Benchmark for Tl2TeCl6 (Fm-3m)

Volume
- expt.: 28.68 Å³/atom (diffraction)
- calculated, DFT (PBE): 31.2 Å³/atom
- calculated, DFT (PBEsol): 28.02 Å³/atom
- calculated, DFT-LDA: 25.42 Å³/atom
- calculated, r2SCAN meta-GGA: 29.06 Å³/atom
- calculated, SevenNet-0 (machine-learned potential): 31.13 Å³/atom
- calculated, HSEsol: 28.06 Å³/atom
- calculated, PET-MAD-S 1.6 (machine-learned potential): 28.91 Å³/atom
- calculated, r2SCAN+rVV10: 27.8 Å³/atom
- calculated, MACE-MPA-0 (machine-learned potential): 31.17 Å³/atom
- calculated, PET-OMat-S (machine-learned potential): 31.14 Å³/atom

Lattice constant a
- expt.: 10.13 Å (K2PtCl6 type (J1_1))
- calculated, DFT-LDA: 9.708 Å